Simulation summary

We ran rev-vdW-DF2 on an isolated sheet of ordered InTe$_{0.5}$Se$_{0.5}$ (Pmn2$_1$) (1 layer) and found that its conduction-band effective mass is 0.17 m_e.
When Mn on the Zn site (MnZn) (site 4 of 4) in CdZn$_2$O$_3$ (Cm) (12.5% Mn) is calculated with PBEsol (remark: doubtful: the moment doesn't fit the electron count, so bands are partly filled on this k-mesh), the total spin moment per cell is 4.778 Bohr magnetons and the largest single-site spin moment (m$_{max}$) is 3.607 Bohr magnetons.
When Li on the Co site (LiCo) in a sheet of cobalt(II) chloride (14.3% Li) is calculated with r2SCAN, the total spin moment per cell is 19 Bohr magnetons and the largest single-site spin moment (m$_{max}$) is 2.677 Bohr magnetons.
When a sheet of α-SnO (P4/nmm) (1 layer) is calculated with LDA, the computed band gap is 2.94 eV. In the lab, SnO (P4/nmm) shows an optical gap of 4.2 eV (nanostructure, 1 layer, electron energy-loss onset).
We ran LDA on the (111) facet of diruthenium phosphide (Fm$\bar{3}$m) (6.3 Å film) and found that its density of states within about 0.2 eV of the Fermi energy is 1.463 states/eV per atom.
We ran LDA on Sr$_7$Mg (P$\bar{6}$m2) and found that its volume per atom is 42.8 A^3/atom.
We ran PBEsol on the (010) facet of CdCoF$_4$ (Cmmm) (3.5 Å film) and found that its E$_{surf}$ is 0.56 J m-2.
We ran PBE+D3(BJ) on an isolated sheet of ordered Bi$_2$Se$_{2.5}$Te$_{0.5}$ (C2/m) (1 layer) and found that its formation energy is -0.27 eV/atom.
We ran HSEsol on the (010) facet of PZT 50/50 (Amm2) (8.0 Å film) and found that its computed band gap is 3.78 eV.
When the (100) surface of NiIn2 (I4/mcm) (9.5 Å film) is calculated with PBEsol, the vacuum work function is 3.99 eV.
When Li$_2$AlGaTe$_4$ (I$\bar{4}$) is calculated with PBEsol, the conduction-band effective mass is 0.49 m_e.
We ran r2SCAN on alpha-cristobalite silicon dioxide and found that its G$_{Hill}$ is 42.46 GPa, its Young's modulus (Voigt–Reuss–Hill average) is 64.60 GPa, its elastic constant C$_{11}$ is 57.35 GPa, its elastic constant C$_{12}$ is 4.62 GPa, its elastic constant C$_{13}$ is -9.11 GPa and its elastic constant C$_{33}$ is 46.69 GPa. Experimentally, it has a shear modulus of 39.1 GPa (low cristobalite), a Young's modulus of 65.2 GPa (Hill average of Brillouin-scattering elastic constants), a C11 of 59.4 GPa (Brillouin scattering), a C12 of 3.8 GPa (Brillouin scattering), a C13 of -4.4 GPa (Brillouin scattering) and a C33 of 42.4 GPa (Brillouin scattering).
When an isolated sheet of LaYTe$_6$ (Amm2) (2 layers) is calculated with PBE+D3(BJ) (remark: doubtful), the energy of cleavage is 0.40 J m-2.
When the (010) surface of FeB4 (Pnnm) (5.3 Å film) is calculated with PBE (remark: doubtful), the vacuum work function is 5.88 eV.
We ran HSE06@PBE on a slab model of the (10$\bar{1}$0) surface of aluminum arsenide (about 14 Å thick, with N for the outermost As) and found that its computed band gap is 1.71 eV.
We ran PBEsol on Zn substituting for Al in AlNbO4 (Pnc2) (1 in 4) (remark: doubtful) and found that its lattice parameter c is 5.528 Å, its average distance from the impurity site to the 6 nearest atoms is 2.099 Å and its relative variation of the volume per atom is 3.110 %.